Crystal, Symmetry, System, observed, Method, Result
NO2, "P-1, triclinic", at 4.5 GPa, "NO2 (solid, Im-3) at ambient pressure: density 1.979 g/cm³ (78 K)", HSE06+D3, unit-cell parameter a 3.718 angstrom; lattice parameter b 3.754 angstrom; c lattice constant 4.857 angstrom; crystallographic density Dx 2.364 g/cm^3; ⟨dNN⟩ 1.186 angstrom
V2Te9, "C2/c, monoclinic", -, -, r2SCAN+D3(BJ), unit-cell parameter a 11.30 angstrom; lattice parameter b 13.53 angstrom; c lattice constant 8.901 angstrom; crystallographic density Dx 6.131 g/cm^3; ⟨dNN⟩ 2.731 angstrom; β (conventional cell) 95.30 °
Mo2V3, "R-3m, rhombohedral", -1.5% uniaxial strain along [11-20], -, r2SCAN, unit-cell parameter a 4.248 angstrom; c lattice constant 13.70 angstrom; crystallographic density Dx 8.106 g/cm^3; ⟨dNN⟩ 2.577 angstrom; minimum first-shell distance around V 2.571 angstrom; distance from V to its farthest first-shell neighbor 3.063 angstrom
GaInP2, "P3m1, trigonal", -1.5% biaxial strain in the (0001) plane, -, r2SCAN, unit-cell parameter a 3.939 angstrom; c lattice constant 20.00 angstrom; crystallographic density Dx 4.568 g/cm^3; ⟨dNN⟩ 2.409 angstrom; minimum first-shell distance around Ga 2.355 angstrom; distance from Ga to its farthest first-shell neighbor 2.400 angstrom
tetragonal Nb5Ge3, -, at 10 GPa, "Nb5Ge3 (W5Si3 type, I4/mcm) at ambient pressure: a = 10.146, c = 5.136 Å, density 8.55 g/cm³ (X-ray density)", r2SCAN, unit-cell parameter a 6.587 angstrom; c lattice constant 11.82 angstrom; crystallographic density Dx 8.836 g/cm^3; ⟨dNN⟩ 2.591 angstrom; minimum first-shell distance around Ge 2.499 angstrom; distance from Ge to its farthest first-shell neighbor 2.955 angstrom
V3WO8, "Cmmm, orthorhombic", -, -, r2SCAN, unit-cell parameter a 6.475 angstrom; lattice parameter b 6.567 angstrom; c lattice constant 5.842 angstrom; crystallographic density Dx 6.213 g/cm^3; ⟨dNN⟩ 1.924 angstrom; minimum first-shell distance around W 1.930 angstrom
ZnRb2GeSe4, "I-42m, tetragonal", -, -, HSE06, unit-cell parameter a 8.359 angstrom; c lattice constant 6.659 angstrom; crystallographic density Dx 4.460 g/cm^3; ⟨dNN⟩ 2.634 angstrom
Hg3SeTe2, "C2, monoclinic", -, -, PBEsol, unit-cell parameter a 7.608 angstrom; lattice parameter b 4.491 angstrom; c lattice constant 9.981 angstrom; crystallographic density Dx 9.114 g/cm^3; ⟨dNN⟩ 2.651 angstrom; β (conventional cell) 90.50 °
C6H3I3, "P2_12_12_1, orthorhombic", at 6 GPa, "C6H3I3 (P212121): a = 4.329, b = 14.224, c = 14.515 Å (161 K, diffraction, on the paper's own axes)", HSE06+D3, unit-cell parameter a 3.883 angstrom; lattice parameter b 13.20 angstrom; c lattice constant 13.49 angstrom; crystallographic density Dx 4.378 g/cm^3; ⟨dNN⟩ 1.400 angstrom; minimum first-shell distance around C 1.079 angstrom
NbWMo, C2/m, at 16 GPa, -, r2SCAN, unit-cell parameter a 9.424 angstrom; lattice parameter b 4.441 angstrom; c lattice constant 5.457 angstrom; crystallographic density Dx 13.27 g/cm^3; ⟨dNN⟩ 2.708 angstrom; shortest distance between tungsten and a neighbouring atom 2.701 angstrom
PdPt3Hf4, "Pm, monoclinic", -, -, r2SCAN, unit-cell parameter a 5.420 angstrom; lattice parameter b 4.294 angstrom; c lattice constant 6.722 angstrom; crystallographic density Dx 15.68 g/cm^3; ⟨dNN⟩ 2.749 angstrom; β (conventional cell) 107.9 °
C6H8N2, P21/c, at 6 GPa, -, r2SCAN+D3(BJ), unit-cell parameter a 4.950 angstrom; lattice parameter b 4.572 angstrom; c lattice constant 10.05 angstrom; crystallographic density Dx 1.646 g/cm^3; ⟨dNN⟩ 1.145 angstrom; minimum first-shell distance around N 1.325 angstrom